C4H8B8N2 (C2/c): calculated and measured properties

Volume: calculated: r2SCAN+rVV10 9.98 Å³/atom | measured: 10.68 Å³/atom (173 K, diffraction)